Simulation summary

FeRb2Cl4 (space group No. 139) by r²SCAN+U → volume 29 Å³ per atom
Fe2SiO4F (space group No. 12) by r²SCAN+U → volume 13 Å³ per atom
Fe8C (space group No. 139) by DFT (r2SCAN) → net moment 2.2 μB per atom
RuYGe (space group No. 129) by DFT-PBE → density 7.24 g/cm³, cohesive energy 5.59 eV/atom, states at Fermi level 0.71 per eV per atom
Fe4PbSbO8 (space group No. 1) by DFT (r2SCAN) → density 6.03 g/cm³, energy above competing phases 222 meV/atom, cohesive energy 4.67 eV/atom
PSI3 (space group No. 62) by r²SCAN+D4 → energy of formation -0.1 eV per atom
CrMnSe2 (space group No. 12) by DFT (r2SCAN) → net moment 0.0 μB per atom
Hf3Lu4N4S6 (space group No. 6) by hybrid DFT (HSE06) → calculated least direct gap 1.71 eV, density 7.92 g/cm³, energy above competing phases 70 meV/atom
Pt3K4Sb2 (space group No. 164) by r²SCAN+rVV10 → density 6.42 g/cm³, cohesive energy 3.55 eV/atom, states at Fermi level 0.23 per eV per atom
FeIrBr6 (space group P-31c) by r²SCAN+U+rVV10 → calculated least direct gap 1.22 eV
Rb2V2HCl5 (space group Amm2) by r²SCAN+U+rVV10 → volume 24 Å³ per atom
AuCu2RbTe2 (space group No. 12) by r²SCAN+rVV10 → energy of formation -0.4 eV per atom
VKO2F (space group No. 25) by DFT (r2SCAN) → net moment 0.0 μB per atom
Rb2MnF4 (space group I4/mmm) by DFT (r2SCAN) → net moment 0.0 μB per atom
FeCdO3 (space group No. 62) by r²SCAN+U → net moment 0.8 μB per atom
cubic HfK2Cl6 by r²SCAN+rVV10 → density 3.22 g/cm³, energy above competing phases 9 meV/atom, cohesive energy 4.14 eV/atom
Li3FeNbO5 (space group Cm) by r²SCAN+U → net moment 0.0 μB per atom
Mg2GeSiAs4 (space group I-4) by HSEsol → net moment 0.0 μB per atom
Ta2CoNiTe2 (space group No. 160) by r²SCAN+rVV10 (remark: the magnetic order is undecided) → largest atomic moment 0.64 μB, magnetisation 0.09 T, size of the spin polarisation at Fermi level 95 %, lead of parallel spins over the best other order -0.2 meV per magnetic atom
Mn3SiC (space group No. 140) by DFT (LDA) → density 6.93 g/cm³, states at Fermi level 0.62 per eV per atom
NbRbO3 (space group No. 99) by DFT (r2SCAN) → volume 16 Å³ per atom [expt.: NbRbO3 (P-1): volume 17.24 Å³/atom (diffraction)]
PtPd2Li2O7 (space group No. 12) by DFT (r2SCAN) → energy of formation -0.9 eV per atom
CoIBr (space group No. 24) by r²SCAN+U+rVV10 → energy of formation -0.4 eV per atom
BeB2C2 (space group No. 9) by AFQMC on cohesion (against r²SCAN) → correction by AFQMC to the cohesive energy -0.18 eV per atom